First-principles data

Rb₂Li₂ThO₄ in C2/m by rMS-RPBEl => energy of formation -2.15 eV per atom
Ag₃AuSe₂ in R3̄m by HSE => energy of formation -0.13 eV per atom [observed: Ag3AuSe2 (I4132): formation enthalpy -77 kJ/mol (at 298 K, by galvanic cell measurements)]
TaSbO₅ in P4/nmm by GGA-PBEsol => energy of formation -1.97 eV per atom
MgCuZn2Se4 in I-42m by GGA-PBEsol => energy of formation -0.60 eV per atom
LaPdNiP2 in I-4m2 by r2SCAN-L => energy of formation -0.95 eV per atom
Sc₂S₂Se in Immm by optB88-vdW => energy of formation -2.03 eV per atom
MgAlGaO₄ in Imma by HSE => energy of formation -2.66 eV per atom
InGaNAs in Pmc2₁ by GGA-PBEsol => energy of formation -0.15 eV per atom
Cd₂ZnSe₂Te in I4̄m2 by LDA => energy of formation -0.49 eV per atom
ordered Ta₀.₅Nb₀.₅GeSi in Amm2 by PET-MAD-S 1.6 (machine-learned potential) => energy of formation -0.25 eV per atom
NiAu₂Zn₃ in P4/mmm by optPBE-vdW => energy of formation -0.20 eV per atom
Sn₂TiSiO₆ in R3 by LAK (remark: doubtful: it includes the strain energy of another functional's geometry) => energy of formation -2.46 eV per atom
In₃GaP₃Bi in Cm by r2SCAN+D3(BJ)-ATM+SOC => energy of formation -0.21 eV per atom
Zn₂Be₃Te₅ in I4̄m2 by r²SCAN => energy of formation -0.49 eV per atom
stannite Cu2ZnSiTe4 in I-42m by BLYP+D3(BJ)-ATM => energy of formation -0.10 eV per atom
K₆OTe₂ in Fm3̄m by r²SCAN => energy of formation -1.21 eV per atom
Ba3La4O9 in R-3 by rVV10 (remark: doubtful: it includes the strain energy of another functional's geometry) => energy of formation -3.26 eV per atom
In4AlPSb4 in R3m by GGA-PBEsol => energy of formation -0.08 eV per atom
Ba2SrCa7Cd2 in I4mm by rev-vdW-DF2 (remark: doubtful: it includes the strain energy of another functional's geometry) => energy of formation -0.10 eV per atom
chromium diarsenide in Pnnm by LDA (remark: not the ground state) => energy of formation -0.10 eV per atom
MgLi₂SiSe₄ in Pmn2₁ by GGA-PBEsol => energy of formation -0.96 eV per atom
ordered PbSnS₁.₅Te₀.₅ in Pmmm by GGA-PBEsol => energy of formation -0.43 eV per atom
MgYNi₂P₂ in P3̄m1 by HSE => energy of formation -1.01 eV per atom
Mg₄TaVAs₆ in Cm by PET-OMAD-S (machine-learned potential) => energy of formation -0.18 eV per atom